crystal, symmetry, system, observed, theory, remark, volume [A^3/atom]
SrPtPb, "P2₁3, #198", -, -, r2SCAN meta-GGA, -, 30.1
Li₇BiO₆, "R3, #146", -, -, PET-OMat-S+D3(BJ) (machine-learned potential), -, 9.7
Ta₄N₅, "I4/m, #87", -, -, DFT (PBEsol), -, 11.0
In₆AlAs₇, "R3m, #160", -, -, r2SCAN meta-GGA, -, 27.7
W₅Te₈, "C2/m, #12", under uniaxial strain of +1.5% in the [001] direction, -, r2SCAN meta-GGA, -, 24.3
1T-platinum disulfide, -, -, volume = 18.26 Å³/atom (diffraction), GFN1-xTB (tight binding), doubtful: it relaxed to a cell whose proportions differ from the given one's by over 8%, 16.1
InGa₂Sb₃As₆, "P3m1, #156", -, -, AM05, -, 29.6
Nb₅Ir₇, "Pmm2, #25", under uniaxial strain of +2.4% in the [010] direction, -, CHGNet 0.3.0 (machine-learned potential), -, 16.2
Hf₂ZrSe₄Te₂, "P3̄m1, #164", -, -, vdW-DF2, -, 30.5
La2BiAlO6, I4/m, -, -, HSE06 hybrid DFT, -, 13.5
CrRuFeGa, "F4̄3m, #216", -, -, LAK, -, 13.4
PbLiSeF, "P4/nmm, #129", -, -, DFT-LDA, -, 18.3